[r2SCAN] intermetallic Ta2AgCu in P4mm, tetragonal: calculated density = 13.54 g/cm^3, average nearest-neighbor distance = 2.740 Å, a-axis lattice constant = 3.322 Å, unit cell dimension c = 5.928 Å, average nearest-neighbor distance at the 14-coordinate Ta site = 2.971 Å
[r2SCAN] Na2RhO2F in P-3m1 (remark: doubtful): mh* (harmonic average over directions) = 8.533 m₀
[SG4] MgRuGa in Pmmm: average DOS within approximately ±0.2 eV of the Fermi level = 0.625 states/eV per atom, avg. Fermi velocity vF = 4.349 10⁵ m/s, shear modulus (VRH average) = 52.85 GPa, Hill-averaged Young's modulus = 136.5 GPa, Poisson's ratio from the Hill-averaged bulk and shear moduli = 0.292, longitudinal sound velocity vl (polycrystalline) = 5.464 km s⁻¹
[PBEsol] lithium rhodium sulfide (LiRhS2) in P-3m1, trigonal (remark: without LO-TO splitting): highest phonon wavenumber at q = 0 (without LO–TO splitting) = 331 cm^-1
[r2SCAN] Na3AgF3Br in Pm-3m, cubic: calculated density = 3.834 g/cm^3, average nearest-neighbor distance = 2.571 Å, a-axis lattice constant = 5.141 Å, average nearest-neighbor distance at the 6-coordinate F site = 2.571 Å
[PBEsol] intermetallic Zn4Cu in I4/mmm, tetragonal, in the Pt4Cu lattice (remark: without LO-TO splitting): highest phonon wavenumber at q = 0 (without LO–TO splitting) = 174 cm^-1
[HLE17] Pb5STe4 in R3m: mh* (harmonic average over directions) = 1.081 m₀
[PBEsol] TaIr2Cu in I4/mmm: E_f = -0.43 eV/atom
[r2SCAN] Ba2CaZn3O3S3 in R3, rhombohedral, -1.5% (0001) biaxial strain: computed direct gap Eg,dir = 3.155 eV
[SG4] francium potassium fluoride (FrK2F3) in P-3m1, trigonal, under uniaxial strain of +2.4% in the [0001] direction: low-frequency dielectric constant = 9.0
[HSE06] intermetallic MgNiCuZn in F-43m, cubic, at 10 gigapascals: computed band-gap energy = 0.00 eV
[HSEsol] intermetallic Pt3Au6ZnHg2 in Cmm2, orthorhombic: computed band-gap energy = 0.00 eV
[PET-OMAD-S (machine-learned potential)] La2Lu2S4TeSe in C2: atomic volume = 30.1 Å3/atom
[PET-MAD-S 1.6 (machine-learned potential)] cesium mercury selenide (Cs2HgSe) in Fm-3m, cubic: E_f = -0.91 eV/atom
[r2SCAN+SOC] Ni5AuSn6 in R-3: computed band-gap energy = 0.00 eV
[rVV10] TaTe2H in R3m: shear modulus (VRH average) = 25.83 GPa, Hill-averaged Young's modulus = 64.76 GPa, elastic stiffness constant C11 = 137.9 GPa, elastic stiffness constant C12 = 40.20 GPa, elastic stiffness constant C13 = 13.75 GPa
[vdW-DF3-opt2] Al5C3N in P63mc, hexagonal, under uniaxial strain of -0.5% in the [11-20] direction: computed band-gap energy = 0.78 eV [expt.: unstrained Al5C3N (alloy, P63/mmc): band gap = 2.2 eV]
[optB88-vdW] GeTeSe in P3m1 (remark: doubtful: it includes the strain energy of another functional's geometry): enthalpy of mixing ΔH_mix from the P-3m1 end members GeTe2 and GeSe2 = 36.31 meV atom⁻¹
[rSCAN] Cu5ZnAl2 in Cmmm, on the lattice of Ni5ZnAl2: average DOS within approximately ±0.2 eV of the Fermi level = 0.220 states/eV per atom
[WC] intermetallic MgHfPtZn in F-43m, cubic (remark: without LO-TO splitting): highest phonon wavenumber at q = 0 (without LO–TO splitting) = 298 cm^-1
[HSE06] Cu2Te2S in C2/m, monoclinic: atomic volume = 22.9 Å3/atom
[HISS] intermetallic HfRhPdSn in F-43m, cubic: lowest Γ-point phonon frequency excluding acoustic modes (imaginary reported as negative) = 53.42 cm^-1
[HSE06] intermetallic Ba3Rh6Zn2Cd in C2/m, monoclinic: E_f = -0.36 eV/atom
[r2SCAN] NaLuPo2 in R-3m, +0.8% uniaxial strain along [11-20]: unit cell dimension c = 23.04 Å, calculated density = 7.702 g/cm^3, average nearest-neighbor distance = 3.167 Å, minimum first-shell distance around Lu = 3.123 Å, distance from Lu to its farthest first-shell neighbor = 3.132 Å, mean transverse strain ε_trans = -0.199 %